[rVV10] C (Fmmm): average volume per atom = 9.0 Å³/atom; vs measured: volume = 8.74 Å³/atom (diffraction)
[LDA] Tl₂WCl₆ (Fm3̄m), (111) surface, 11.6 Å film (remark: doubtful: it includes the strain energy of another functional's geometry): surface formation energy = 0.14 J m-2
[r²SCAN] Sr3CuFe2O6 (P4/mmm): density of states within about 0.4 eV of the Fermi energy = 0.232 states/eV per atom, electron spin polarization in an energy window around E_F = -41.88 %, maximum local spin moment = 2.979 Bohr magnetons
[GGA-PBE] TaNbP₂ (Cm), (010) surface, 5.0 Å film: mean nearest-neighbour (NN) spacing = 2.459 Å, geometric slab thickness excluding atomic radii = 3.426 Å, min. internuclear distance = 2.376 Å
[LDA] WMoSi₄ (C2/m), (100) surface, 7.8 Å film: work function = 4.61 eV
[rVV10] GeBi₂Te₄ (R3m), 2D form, 1 layer (remark: doubtful): electron affinity χ = 4.94 eV
[r²SCAN+D3(BJ)] Mo₂SeTe₃ (Pm): formation energy = -0.36 eV per atom
[PBE+D3(BJ)] Hf₅Se₆Te₄ (P3m1): bulk modulus B = 33 GPa
[r²SCAN] Zr, (111) slab, about 10 Å thick: density of states within about 0.2 eV of the Fermi energy = 1.515 states/eV per atom
[revPBE] TaSi2, (0001) film, about 9 Å thick, with Sn for the outermost Si: theoretical bandgap = 0.00 eV
[LDA] AuAgSn₂, (101̄0) slab, about 7 Å thick: density of states within about 0.2 eV of the Fermi energy = 0.555 states/eV per atom
[GGA-PBE] WMo₃N₄ (P3̄m1), neutral molybdenum vacancy (site 1 of 2), 32-atom cell: mean outward relaxation of the nearest neighbours around the defect = 0.031 Å, displacement d_max of the most displaced host atom = 0.182 Å